DFT results

Task: estimate the PBEsol result for Y5Sb3 (P63/mcm, no. 193) (uniaxially strained by +1% along [1-100]).
Answer: density of states N(E) averaged over approximately EF ± 0.4 eV 0.767 states/eV per atom, strain energy 0.914 meV/atom and uniaxial stress (tension positive) 1.102 GPa

Q: What does r2SCAN+rVV10 give for a sheet of H2FeO2 (+0.5% biaxial strain in its plane)?
A: The highest spin moment of any atom is 3.677 Bohr magnetons.

Task: estimate the PBE+D3 result for zinc-blende AlAs (F-43m) (-3% biaxial strain in the (001) plane) (remark: without LO-TO splitting).
Answer: maximum zone-center phonon frequency (no LO-TO splitting) 374 cm-1
In experiments on unstrained AlAs (zinc blende, F-43m), the highest zone-centre phonon is 363 cm⁻¹ (Raman).

Q: What does PBE give for HfZrGe2O8 (I-4) (-4.5% biaxial strain in the (001) plane, other dimensions held) (remark: doubtful)?
A: The mh* (harmonic average over directions) is 1.401 m_0 and the strain energy is 85.91 meV/atom.

Q: What does PW91 give for MgCdZn2Te4 (Cm, no. 8)?
A: The mh* (harmonic average over directions) is 0.254 m_0.

Task: estimate the MS2 result for β-PbF2.
Answer: atomic volume 17 A^3/atom
In experiments on PbF2 (Fm-3m), the volume is 17.46 Å³/atom (diffraction).

Q: What does PBE give for Sn3Ge3Si2 (P3m1, no. 156)?
A: The lattice parameter a is 4.228 Å, the c is 14.10 Å, the calculated density is 4.794 g/cm3 and the nearest-neighbor distance averaged over all atoms is 2.560 Å.

Q: What does SCAN give for Mo3SnTe8 (Pmm2, no. 25) (remark: doubtful: it includes the strain energy of another functional's geometry)?
A: The heat of formation is -0.1 eV/atom.

Task: estimate the PBEsol result for Mn6ZnGeC2 (P4/mmm, no. 123).
Answer: density of states N(E) averaged over approximately EF ± 0.2 eV 0.778 states/eV per atom, spin polarisation in the vicinity of the Fermi level -42.61 %, GH 104.3 GPa, modulus of elasticity (Hill average) 267.4 GPa, second-order elastic constant C11 456.7 GPa and second-order elastic constant C12 127.8 GPa

Q: What does r2SCAN give for NiRuCl6 (C2, no. 5)?
A: The density of states N(E) averaged over approximately EF ± 0.2 eV is 0.282 states/eV per atom and the highest spin moment of any atom is 1.482 Bohr magnetons.

Q: What does PBE give for Ni (initial structure: fcc)?
A: The Debye temperature (elastic) is 487.1 K.
In the lab, it shows a Debye temperature of 477 K (compiled low-temperature limit).

Task: estimate the LDA result for V2O5 (Pmm2, no. 25).
Answer: atomic volume 10 A^3/atom
In the lab, V2O5 (Pmmn) shows a volume of 12.65 Å³/atom (diffraction).

Task: estimate the r2SCAN result for RuPt (P-6m2).
Answer: density of states N(E) averaged over approximately EF ± 0.2 eV 1.340 states/eV per atom and mean Fermi speed 3.650 10⁵ m/s

Task: estimate the LDA result for Co4NiIrCu2 (P2/m, no. 10).
Answer: atomic volume 11 A^3/atom

Q: What does revPBE give for Pb5SSe2Te2 (Imm2, no. 44)?
A: The heat of formation is -0.5 eV/atom.

Q: What does PBE give for SnGe3Cl8 (P-6m2, no. 187)?
A: The mh* (harmonic average over directions) is 2.514 m_0.

Task: estimate the PBE result for Zr5Al2C3 (R-3m, no. 166) (uniaxially strained by -2.4% along [0001]).
Answer: theoretical bandgap 0.0 eV

Task: estimate the PBEsol result for RbMg2AsSe (I-4m2, no. 119).
Answer: conduction-band effective mass 0.13 m_0

Task: estimate the PBE result for a sheet of Bi4SeS5 (remark: doubtful).
Answer: conduction band minimum below the vacuum level 5.3 eV

Task: estimate the PBE result for PtCoO2 delafossite (uniaxially strained by +1% along [0001]).
Answer: mean Fermi speed 5.952 10⁵ m/s

Task: estimate the LAK result for NiCoO2 (R-3m, no. 166) (at the lattice parameters of PtCoO2) (remark: doubtful).
Answer: density of states N(E) averaged over approximately EF ± 0.2 eV 0.631 states/eV per atom and spin polarisation in the vicinity of the Fermi level -94.60 %

Task: estimate the r2SCAN result for YAlGa2N4 (I-4, no. 82) (uniaxially strained by -0.8% along [001]).
Answer: strain averaged over the two transverse directions 0.320 %

Q: What does PBE give for a freestanding sheet of TaNbMo2Se8 (uniaxial strain of +1.5% in the sheet plane, transverse to the shortest primitive vector)?
A: The electron work function is 5.5 eV.

Task: estimate the PBE result for Ga5P2As3 (I-4m2, no. 119) (+1% [100] uniaxial strain, lateral dimensions fixed).
Answer: mh* (harmonic average over directions) 0.100 m_0, strain energy 0.801 meV/atom and uniaxial stress (tension positive) 1.299 GPa

Q: What does PBEsol give for marcasite-type FeP2 (biaxial ε∥ = +1.5%, (001) plane) (remark: doubtful)?
A: The mh* (harmonic average over directions) is 3.590 m_0 and the strain energy is 8.896 meV/atom.

Task: estimate the PBEsol result for a freestanding sheet of Ge2Sc2S5.
Answer: conduction band minimum below the vacuum level 5.1 eV

Task: estimate the GW (G0W0 from PBEsol) result for InAlO3 (P63/mmc, no. 194) (pressurized to 3 GPa).
Answer: theoretical direct gap Eg,dir 4.599 eV

Task: estimate the PBE result for Ta3Ge4Si2 (C222, no. 21) (uniaxially strained by -1% along [001]).
Answer: density of states N(E) averaged over approximately EF ± 0.2 eV 0.357 states/eV per atom

Q: What does HSE06@PBE give for BeCd2S2Se (P3m1, no. 156)?
A: The theoretical direct gap Eg,dir is 1.784 eV.

Task: estimate the MACE-MPA-0 (machine-learned potential) result for SnHgSe2 (R-3m, no. 166).
Answer: lowest zone-center optical phonon frequency (negative if imaginary) 48.65 cm-1

Task: estimate the PBE result for ScTaN2F2 (P-4m2) (on the lattice of YTaN2F2) (remark: without LO-TO splitting).
Answer: maximum zone-center phonon frequency (no LO-TO splitting) 556 cm-1

Q: What does GLLB-SC give for MgZnO2 (R-3m, no. 166) (biaxial ε∥ = +2%, (0001) plane)?
A: The conduction-band effective mass is 0.32 m_0.